Calculated properties

AgBa₂, (100) film, t ≈ 12 Å, outermost Ag atoms replaced with Cu by AM05 => calculated bandgap 0.00 eV
Ag₃Al₂Zn₃ in C2/m, No. 12 by HSE06 hybrid DFT => calculated bandgap 0.00 eV
AlPt₃ (3 1 1) surface in Pm3̄m, No. 221, film thickness 7.0 Å by HSE06 hybrid DFT => calculated bandgap 0.00 eV
MgTi3O6, (11-20) film, about 8 Å thick (on the ordered crystal's own axes) by DFT (PBEsol) => calculated bandgap 0.15 eV
ordered Hf₁.₅Ti₀.₅CrIr in I4mm, No. 107 by DFT (PBEsol) => calculated bandgap 0.00 eV
Au₃Ni₄ (1 0 0) surface in I4/mmm, No. 139, film thickness 5.5 Å by HSE06 hybrid DFT => calculated bandgap 0.00 eV
Cl₃K₂Tl (0 0 1) surface in Immm, No. 71, film thickness 6.7 Å by r2SCAN+D3(BJ)-ATM => calculated bandgap 4.00 eV
GeHf₂ (1 0 1) surface in I4/mcm, No. 140, film thickness 10.2 Å by HSE03 => calculated bandgap 0.00 eV [measured: bulk GeHf2 (I4/mcm): band gap 0 eV (metallic, no gap)]
YZn₃ (0 0 1) surface in Pnma, No. 62, film thickness 14.9 Å by HSE06 hybrid DFT => calculated bandgap 0.00 eV
AgMg₅Sn₄ (1 1 0) surface in P4/mmm, No. 123, film thickness 9.4 Å by r2SCAN meta-GGA => calculated bandgap 0.00 eV
Ge₃Si₃Ta₂W in C2, No. 5 by DFT (PBEsol) => calculated bandgap 0.00 eV
As₂Zn (0 0 1) surface in P2₁/c, No. 14, film thickness 7.8 Å by r2SCAN meta-GGA => calculated bandgap 1.04 eV [measured: bulk As2Zn (P21/c): band gap 0.9 eV (298 K)]
MnNb₈ (1 0 0) surface in I4/mmm, No. 139, film thickness 9.7 Å by optB88-vdW => calculated bandgap 0.00 eV
Fe₄GaInNi in Cm, No. 8 by DFT (PBEsol) => calculated bandgap 0.00 eV
BaSrSi in Pnma, (100) surface, 4.2 Å film by DFT (PBEsol) => calculated bandgap 0.21 eV
orthorhombic-I HfO2 in Pbca, (010) surface, 5.0 Å film by N12 => calculated bandgap 3.94 eV [measured: bulk HfO2 (phase not stated): band gap 5.6 eV]